{"compound": "trigonal Pb7Sn5Si4", "space_group": "P3m1", "method": "PET-OMAD-S (machine-learned potential)", "remark": "without LO-TO splitting", "highest-frequency Γ mode without LO–TO splitting [cm^-1]": 292}
{"compound": "rhombohedral Ni3PdSi4", "space_group": "R3", "method": "MACE-MPA-0 (machine-learned potential)", "remark": "without LO-TO splitting", "highest-frequency Γ mode without LO–TO splitting [cm^-1]": 348}
{"compound": "trigonal AlSc2N3", "space_group": "P-3m1", "method": "SevenNet-0 (machine-learned potential)", "remark": "without LO-TO splitting", "highest-frequency Γ mode without LO–TO splitting [cm^-1]": 747}
{"compound": "NiFePBr", "system": "sheet, +1.6% uniaxial strain in its plane, at right angles to a shortest lattice vector", "method": "PET-OMat-S (machine-learned potential)", "remark": "without LO-TO splitting", "highest-frequency Γ mode without LO–TO splitting [cm^-1]": 381}
{"compound": "trigonal ordered In0.5Ga0.5As", "space_group": "P3m1", "system": "under biaxial strain of +1.6% in the (0001) plane", "method": "MACE-MPA-0 (machine-learned potential)", "remark": "without LO-TO splitting", "highest-frequency Γ mode without LO–TO splitting [cm^-1]": 231}
{"compound": "rhombohedral ScLaSb2O6", "space_group": "R3m", "method": "SevenNet-0+D3(BJ) (machine-learned potential)", "remark": "without LO-TO splitting", "highest-frequency Γ mode without LO–TO splitting [cm^-1]": 709}
{"compound": "rock-salt AgBr", "space_group": "Fm-3m", "system": "under biaxial strain of -0.5% in the (111) plane", "method": "AM05", "remark": "without LO-TO splitting", "highest-frequency Γ mode without LO–TO splitting [cm^-1]": 87, "experiment": "unstrained AgBr (Fm-3m): highest zone-centre phonon = 85 cm⁻¹ (25 K, far-infrared reflection)"}
{"compound": "tetragonal Ti2CO2", "space_group": "I-4m2", "method": "PBE+D3(BJ)", "remark": "without LO-TO splitting", "highest-frequency Γ mode without LO–TO splitting [cm^-1]": 723}
{"compound": "rhombohedral ordered Cd0.2Zn0.8S", "space_group": "R3m", "method": "GGA-PBEsol", "remark": "without LO-TO splitting", "highest-frequency Γ mode without LO–TO splitting [cm^-1]": 344}
{"compound": "monoclinic Ni2Co3Si10", "space_group": "C2/m", "method": "MACE-MPA-0 (machine-learned potential)", "remark": "without LO-TO splitting", "highest-frequency Γ mode without LO–TO splitting [cm^-1]": 360}
{"compound": "B1 CsI", "method": "PBE+D3(BJ)", "remark": "without LO-TO splitting", "highest-frequency Γ mode without LO–TO splitting [cm^-1]": 65, "experiment": "CsI (Pm-3m): highest zone-centre phonon = 63.71 cm⁻¹ (measured phonon dispersion)"}
{"compound": "trigonal Ga2CO", "space_group": "P3m1", "method": "GGA-PBE", "remark": "without LO-TO splitting", "highest-frequency Γ mode without LO–TO splitting [cm^-1]": 637}
{"compound": "RbCl", "space_group": "Pm-3m", "system": "+3.6% uniaxial strain along [110]", "method": "SevenNet-l3i5 (machine-learned potential)", "remark": "without LO-TO splitting", "highest-frequency Γ mode without LO–TO splitting [cm^-1]": 98, "experiment": "RbCl (Fm-3m): highest zone-centre phonon = 118 cm⁻¹ (film, far-infrared transmission)"}
{"compound": "orthorhombic SiSe2", "method": "PET-OMat-S+D3(BJ) (machine-learned potential)", "remark": "without LO-TO splitting", "highest-frequency Γ mode without LO–TO splitting [cm^-1]": 489, "experiment": "highest zone-centre phonon = 515 cm⁻¹ (bulk chain structure of edge-sharing tetrahedra, Raman)"}
{"compound": "FeS", "system": "atomically thin sheet", "method": "r²SCAN", "remark": "without LO-TO splitting", "highest-frequency Γ mode without LO–TO splitting [cm^-1]": 424}
{"compound": "trigonal S", "space_group": "P3_221", "system": "(0001) in-plane biaxial strain of +1.5%, no out-of-plane cell relaxation", "method": "r2SCAN+D3(BJ)", "remark": "without LO-TO splitting", "highest-frequency Γ mode without LO–TO splitting [cm^-1]": 508, "experiment": "unstrained S (orthorhombic S8, Fddd): highest zone-centre phonon = 470 cm⁻¹ (powder, Raman)"}
{"compound": "monoclinic Al5In", "space_group": "P2/m", "method": "MACE-MPA-0 (machine-learned potential)", "remark": "without LO-TO splitting", "highest-frequency Γ mode without LO–TO splitting [cm^-1]": 250}
{"compound": "hexagonal MoTiN2", "space_group": "P-6m2", "method": "r²SCAN", "remark": "without LO-TO splitting", "highest-frequency Γ mode without LO–TO splitting [cm^-1]": 652}
{"compound": "tetragonal TaSbSe5", "space_group": "I4mm", "method": "MACE-MPA-0 (machine-learned potential)", "remark": "without LO-TO splitting", "highest-frequency Γ mode without LO–TO splitting [cm^-1]": 253}
{"compound": "graphite (C)", "space_group": "P6_3/mmc", "method": "r2SCAN+rVV10", "remark": "without LO-TO splitting", "highest-frequency Γ mode without LO–TO splitting [cm^-1]": 1605, "experiment": "highest zone-centre phonon = 1338 cm⁻¹ (polycrystal, UV Raman)"}
{"compound": "YLaSi2O7", "space_group": "C2", "method": "MACE-MPA-0 (machine-learned potential)", "remark": "without LO-TO splitting", "highest-frequency Γ mode without LO–TO splitting [cm^-1]": 982}
{"compound": "rhombohedral ordered Cd0.5Zn0.5Te", "space_group": "R3m", "system": "under biaxial strain of -3.6% in the (0001) plane", "method": "PET-OMat-S (machine-learned potential)", "remark": "without LO-TO splitting", "highest-frequency Γ mode without LO–TO splitting [cm^-1]": 172}
{"compound": "trigonal Al3N2P", "space_group": "P3m1", "method": "PET-OMat-S (machine-learned potential)", "remark": "without LO-TO splitting", "highest-frequency Γ mode without LO–TO splitting [cm^-1]": 693}
{"compound": "tetragonal ordered Cd0.25Hg0.75Te", "space_group": "P-4m2", "system": "[100], [001] shear strain component = +3%", "method": "GGA-PBEsol", "remark": "without LO-TO splitting", "highest-frequency Γ mode without LO–TO splitting [cm^-1]": 146}
{"compound": "tetragonal FeMoLa2Ge2", "space_group": "P-4m2", "method": "SevenNet-0 (machine-learned potential)", "remark": "doubtful: it relaxed to a cell whose proportions differ from the given one's by over 8%; without LO-TO splitting", "highest-frequency Γ mode without LO–TO splitting [cm^-1]": 225}
{"compound": "trigonal Sr2H3I", "space_group": "P-3m1", "method": "GGA-PBE", "remark": "without LO-TO splitting", "highest-frequency Γ mode without LO–TO splitting [cm^-1]": 923}
{"compound": "tetragonal VTa3S10", "space_group": "P4mm", "method": "PET-OMat-S (machine-learned potential)", "remark": "without LO-TO splitting", "highest-frequency Γ mode without LO–TO splitting [cm^-1]": 507}
{"compound": "BiSbSTe2", "space_group": "R3m", "method": "DFT-LDA", "remark": "without LO-TO splitting", "highest-frequency Γ mode without LO–TO splitting [cm^-1]": 199}
{"compound": "ordered SnS0.5Se0.5", "system": "atomically thin sheet, uniaxially strained by -1.2% along a shortest lattice vector", "method": "PET-OMAD-S (machine-learned potential)", "remark": "without LO-TO splitting", "highest-frequency Γ mode without LO–TO splitting [cm^-1]": 264}
{"compound": "ZrSi3CGe3", "space_group": "R3m", "method": "GFN1-xTB (tight binding)", "remark": "doubtful: it relaxed to a cell whose proportions differ from the given one's by over 8%; without LO-TO splitting", "highest-frequency Γ mode without LO–TO splitting [cm^-1]": 582}
{"compound": "Mg3P", "space_group": "Pm-3m", "method": "GGA-PBEsol", "remark": "without LO-TO splitting", "highest-frequency Γ mode without LO–TO splitting [cm^-1]": 301}
{"compound": "zinc-blende AlP", "space_group": "F-43m", "system": "+2.4% uniaxial strain along [110]", "method": "PET-OMat-S+D3(BJ) (machine-learned potential)", "remark": "without LO-TO splitting", "highest-frequency Γ mode without LO–TO splitting [cm^-1]": 440, "experiment": "unstrained AlP (zincblende, F-43m): zone-centre TO phonon = 54.5 meV"}